Simulation summary

- 4H-metallic silver, initial space group P63/mmc: PBE (remark: doubtful) Fermi-surface average of v_F 13.71 10⁵ m/s, E − E_fcc -3.81 meV per atom
- MgLi (space group P-6m2): PBE (remark: doubtful) Fermi-surface average of v_F 8.162 10⁵ m/s
- L12 Cu3Pt: PBE+SOC (remark: doubtful) Fermi-surface average of v_F 4.968 10⁵ m/s
- hexagonal close-packed elemental magnesium: LDA (remark: doubtful) Fermi-surface average of v_F 9.388 10⁵ m/s
- Zn3Ni (space group P4/mmm), constrained to the NiCu3 lattice: PBE (remark: doubtful) Fermi-surface average of v_F 6.728 10⁵ m/s
- WRe (space group Pm-3m): optB86b-vdW (remark: doubtful) Fermi-surface average of v_F 5.882 10⁵ m/s
- kotulskite (palladium monotelluride): RPBE (remark: doubtful) Fermi-surface average of v_F 4.850 10⁵ m/s
- L12 Cu3Pd (space group Pm-3m), biaxially strained by +0.8% in the (001) plane: PBEsol (remark: doubtful) Fermi-surface average of v_F 6.955 10⁵ m/s
- TaCu2Ga (space group Fm-3m): PBEsol Fermi-surface average of v_F 3.817 10⁵ m/s, G_VRH 27.85 GPa, VRH-averaged elastic modulus E 79.35 GPa, c11 188.4 GPa, c12 169.5 GPa, c44 55.19 GPa
- NiAs-type rhodium monotelluride: AM05 (remark: doubtful) Fermi-surface average of v_F 4.736 10⁵ m/s
- Re2Nb (space group P-3m1): LDA (remark: doubtful) Fermi-surface average of v_F 6.204 10⁵ m/s
- cubic rhenium(VI) oxide, biaxially strained by +2.4% in the (001) plane: r2SCAN Fermi-surface average of v_F 8.492 10⁵ m/s, polarization-averaged intraband plasma energy 5.634 eV, free-carrier plasma energy in the ab plane 5.568 eV, intraband plasma energy for polarisation parallel to the c axis 5.764 eV, mean ρ_0 × λ over crystal directions 13.42 10⁻¹⁶ Ω m², (ρλ)_ab 13.47 10⁻¹⁶ Ω m²; vs experiment: ReO3 (Pm-3m): plasma energy 5.5 eV (by Drude analysis of optical data, on a bulk sample); unstrained ReO3 (Pm-3m): plasma energy 5.5 eV
- L12 Pd3Ti (space group Pm-3m), uniaxial [001] strain of +1.6%, laterally clamped: LDA Fermi-surface average of v_F 2.548 10⁵ m/s, strain energy per atom 3.523 meV per atom, uniaxial stress (tension positive) 5.042 GPa
- Ag2Cd (space group R-3m): revPBE (remark: doubtful) Fermi-surface average of v_F 11.75 10⁵ m/s
- NiMo (space group Pm-3m), on the lattice of WMo: r2SCAN (remark: doubtful) Fermi-surface average of v_F 3.352 10⁵ m/s, polarization-averaged intraband plasma energy 6.296 eV, mean ρ_0 × λ over crystal directions 4.973 10⁻¹⁶ Ω m²
- Al2CuAu (space group P3m1): WC Fermi-surface average of v_F 8.599 10⁵ m/s